First-principles data

Q: What does MACE-MPA-0 (machine-learned potential) give for ZrNb5CN5 (space group P4mm) (+1.6% uniaxial strain along [001])?
A: The mean atomic volume is 11 Å³ per atom.

Q: What does MACE-MPA-0 (machine-learned potential) give for Fe2CoNi (space group Pmmm, #47) (under uniaxial strain of -1% in the [010] direction)?
A: The mean atomic volume is 11 Å³ per atom.

Measurements on LaNbO4 (C2/c) find a volume of 13.85 Å³/atom (diffraction).
Task: estimate the MACE-MPA-0 (machine-learned potential) result for LaNbO4 (space group P-4m2).
Answer: mean atomic volume 13 Å³ per atom

Task: estimate the PW91 result for ZrCuPb (space group P63/mmc) (-1.2% biaxial strain in the (0001) plane).
Answer: mean atomic volume 20 Å³ per atom

Task: estimate the DFT-LDA result for zincblende SiGe (under uniaxial strain of -2% in the [111] direction).
Answer: mean atomic volume 20 Å³ per atom

As measured, Bi2Se3 (Pnma) has a volume of 28.11 Å³/atom (diffraction).
Q: What does r2SCAN+rVV10 give for orthorhombic Bi2Se3 (space group Pnma, #62)?
A: The mean atomic volume is 28 Å³ per atom.

Task: estimate the GGA-PBEsol result for HfZrTi2Si4 (space group Pmmm, #47) (10 GPa).
Answer: mean atomic volume 15 Å³ per atom

In experiments on NbTe4 (P4/mcc), the volume is 28.88 Å³/atom (diffraction).
Q: What does GGA-PBE give for NbTe4 (space group P4/mcc, #124)?
A: The mean atomic volume is 31 Å³ per atom.

Q: What does SevenNet-0 (machine-learned potential) give for AuAg2Cl3 (space group Cmcm, #63) (remark: doubtful: it relaxed to a cell whose proportions differ from the given one's by over 8%)?
A: The mean atomic volume is 23 Å³ per atom.

Q: What does MACE-MPA-0+D3(BJ) (machine-learned potential) give for CaZnO2 (space group R3m, #160)?
A: The mean atomic volume is 15 Å³ per atom.

In the lab, PbO (P4/nmm) shows a volume of 19.88 Å³/atom (300 K, diffraction).
Q: What does rVV10 give for alpha-PbO (space group P4/nmm)?
A: The mean atomic volume is 19 Å³ per atom.

Task: estimate the SevenNet-0+D3(BJ) (machine-learned potential) result for WSeS (space group P-6m2, #187) (under uniaxial strain of -0.75% in the [11-20] direction).
Answer: mean atomic volume 19 Å³ per atom